How well do first-principles methods describe tetragonal ReSi2?

Density
- calculated, GGA-PBE: 10.07 g/cm³
- calculated, GGA-PBEsol: 10.31 g/cm³
- calculated, r²SCAN: 10.28 g/cm³
- calculated, r2SCAN+rVV10: 10.33 g/cm³
- expt.: 10.71 g/cm³ (tetragonal, MoSi2 type)

Volume
- calculated, r²SCAN: 13.04 Å³/atom
- calculated, GGA-PBE: 13.33 Å³/atom
- calculated, GGA-PBEsol: 13.02 Å³/atom
- calculated, r2SCAN+rVV10: 12.98 Å³/atom
- expt.: 12.58 Å³/atom (diffraction)

Formation energy
- calculated, r2SCAN+rVV10: -0.169 eV/atom
- calculated, GGA-PBE: -0.182 eV/atom
- calculated, GGA-PBEsol: -0.281 eV/atom
- calculated, r²SCAN: -0.151 eV/atom
- expt.: -90.4 kJ/mol, or -0.312 eV/atom (formation enthalpy, tetragonal, 298 K, uncertainty 31.4 kJ/mol)
- expt.: -16.6 kcal/mol, or -0.24 eV/atom (formation enthalpy, tetragonal)